DFT results

rhombohedral KBrCl₂ (R-3m, No. 166)
functional: r2SCAN
volume: 40.2 Å³ per atom

HfZrSnSe6 (P312), -1.5% biaxial strain in the (0001) plane, other dimensions held
functional: r2SCAN+D3(BJ)
lowest optical phonon at the zone centre (negative if imaginary): 43.47 cm⁻¹

rhombohedral Mg₃Sc₂O₆ (R3m, No. 160)
functional: LDA
hole mass (harmonic mean over directions): 1.307 m_e

trigonal LuIn₂GaN₄ (P3m1, No. 156)
functional: PBEsol
remark: doubtful
mean lattice thermal conductivity at 300 K: 37.20 W/(m K)
lattice thermal conductivity across the c axis at 300 K: 44.37 W/(m K)
lattice thermal conductivity along the c axis at 300 K: 22.85 W/(m K)
mean lattice thermal conductivity at 300 K with a single isotope of each element: 37.66 W/(m K)

InNiF6 (R-3), +3% uniaxial strain along [0001]
functional: r2SCAN+rVV10
largest spin moment on one atom: 2.248 μB

orthorhombic ordered Ba₀.₅Sr₀.₅MgSe₀.₅S₁.₅ (Pmm2, No. 25)
functional: PET-OMat-S (machine-learned potential)
shear modulus (Hill average): 24.26 GPa
Young's modulus (Hill average): 62.16 GPa
highest zone-centre vibration of the computed cell: 338.6 cm⁻¹
energy of mixing from Ba2Mg2SeS3 and Sr2Mg2SeS3 in the Pmm2 structure: 11.15 meV/atom
Poisson's ratio (Hill average): 0.281
longitudinal speed of sound in a polycrystal: 4.686 km/s

monoclinic RuAl₇ (P2/m, No. 10)
functional: optB88-vdW
volume: 15.7 Å³ per atom

Hf2TaN (Cmmm)
functional: PBEsol
volume: 15.9 Å³ per atom

hexagonal Ca₂PdAgP₂ (P-6m2, No. 187)
functional: PBEsol
remark: doubtful
resistivity from phonons at 300 K (along c): 1276 μΩ cm

delafossite AgAlO2 (R-3m), at 6 GPa
functional: PBEsol
remark: without LO-TO splitting
top optical phonon: 724 cm⁻¹
expt.: AgAlO2 (3-layer polytype, R-3m) at ambient pressure: highest zone-centre phonon 711 cm⁻¹ (powder, Raman)

orthorhombic LiSb₃O₄Cl₂ (Amm2, No. 38), +3% (100) biaxial strain, out-of-plane dimension fixed
functional: HSE06
calculated band gap: 2.86 eV

NbGe (P213)
functional: r2SCAN
resistivity at 300 K: 29.0 μΩ cm